Calculated properties

1. HfWO4 [P-1], (100) surface, 5.0 Å film: DFT (r2SCAN) EA 2.94 eV
2. Hg4ZnS5 [R3m], (11-20) surface, 4.2 Å film: HSE06+D4 EA 4.03 eV
3. BaBiO2Cl [Cmcm], (100) surface, 11.6 Å film: DFT (PBE) EA 4.05 eV
4. aluminium nitride(110) surface [F$\bar{4}$3m], 13.9-Å-thick slab: DFT (r2SCAN) EA 2.63 eV [experiment: AlN (wurtzite, P63mc): electron affinity = 1.9 eV (298 K)]
5. zirconium orthogermanate, (001)-cut slab, ≈11-Å-thick layer: DFT (PBEsol) EA 3.94 eV
6. Ba3P4 [Fdd2], (010) surface, 9.2 Å film: DFT (r2SCAN) EA 1.98 eV
7. calcium dichloride(110) surface [Fm$\bar{3}$m], 11.7-Å-thick slab: rev-vdW-DF2 EA 2.02 eV
8. alpha-stannous selenide, two-dimensional crystal, 3-layer: HSE06@PBE (remark: doubtful: the step to a band edge, which was taken from another method's bands, may not hold here) EA 3.44 eV [experiment: SnSe (orthorhombic (GeS-type, Pnma)): electron affinity = 4.03 eV ((100) face, photoemission plus optical absorption)]
9. S$_{8}$Sn$_{2}$TiZr, two-dimensional crystal: DFT (PBE) EA 6.34 eV
10. 1T-HfS2 [P-3m1], sheet, 2 layers: optB86b-vdW EA 5.34 eV
11. tellurium(VI) oxide(100) surface [Pnma], 7.9-Å-thick slab: DFT (PBE) EA 8.22 eV
12. cinnabar CdTe [P3121], (10-10) surface, 9.1 Å film: DFT (PBEsol) EA 4.41 eV [experiment: CdTe (F-43m): electron affinity = 4.28 eV (p-type)]
13. β-NaFeO2-type zinc germanium dinitride(100) surface, 5.5-Å-thick slab: PBE+D3 EA 3.83 eV
14. Sr2HfSnO6 [I4/m], (100) surface, 11.3 Å film: hybrid DFT (HSE06) EA 2.62 eV
15. InO$_{3}$Sc(0001) surface [R$\bar{3}$], 4.8-Å-thick slab: DFT (LDA) EA 3.41 eV
16. MoSeTe [R3m], two-dimensional crystal, thickness 1 layer: DFT (r2SCAN) (remark: doubtful) EA 4.22 eV